First-principles data

Crystal	Symmetry	System	Functional	Remark	Result	observed
Ge$_3$SSe$_5$	P3m1, #156	-	rVV10	-	elastic modulus C$_{33}$ 30.90 GPa; elastic modulus C$_{44}$ 7.80 GPa; Poisson's ratio (Hill) 0.320	-
HfNiZn$_2$	F$\bar{4}$3m, #216	on the lattice of HfPdZn2	r²SCAN	doubtful: differences from other cells or methods may come from unequal k-meshes, smearings or other settings; without LO-TO splitting	highest-frequency Γ mode without LO–TO splitting 178 cm^-1	-
WCo2Ni	I4/mmm	-	PBEsol	-	calculated VBM–CBM gap 0.00 eV	-
NiSi	Fm$\bar{3}$m, #225	-	BEEF-vdW	-	formation energy from the elements 0.06 eV atom⁻¹	NiSi (Pnma): formation enthalpy = -20.6 kcal/mol, or -0.447 eV/atom (298 K)
TlSe-type InGaTe$_2$	-	-	PBEsol	-	cell volume per atom 28.5 A^3/atom	-
Ag$_2$HgGeS$_2$Te$_2$	Fmm2, #42	-	PET-OMat-S (machine-learned potential)	without LO-TO splitting	highest-frequency Γ mode without LO–TO splitting 317 cm^-1	-
TiSn$_3$C$_4$	P3m1, #156	-	PET-OMAD-S (machine-learned potential)	-	formation energy from the elements 0.56 eV atom⁻¹	-
Y5Sc3O4	C2	-	MS-PBEl	-	density of states within about 0.4 eV of the Fermi energy 0.627 states/eV per atom; mixing enthalpy with respect to I41/amd Sc$_2$O and I41/amd Y$_2$O 35.61 meV atom⁻¹	-
BaYSb	P4/nmm	-	SOGGA	-	density of states within about 0.2 eV of the Fermi energy 1.505 states/eV per atom	-
stibnite Sb$_2$S$_3$	-	-	HSE06+D3	-	cell volume per atom 24.6 A^3/atom	volume = 24.30 Å³/atom (diffraction)
In$_2$GeF$_4$	I4/mmm, #139	-	rVV10	-	density ρ 5.003 g cm⁻³; mean nearest-neighbour distance 2.424 angstrom; lattice parameter a 3.969 angstrom; lattice parameter c 15.94 angstrom; ⟨d⟩ from the Ge site to its 8 NNs 2.411 angstrom	-
PbTiF$_6$	Fm$\bar{3}$m, #225	+1.5% uniaxial strain along [001]	MACE-MPA-0+D3(BJ) (machine-learned potential)	-	cell volume per atom 21.0 A^3/atom	-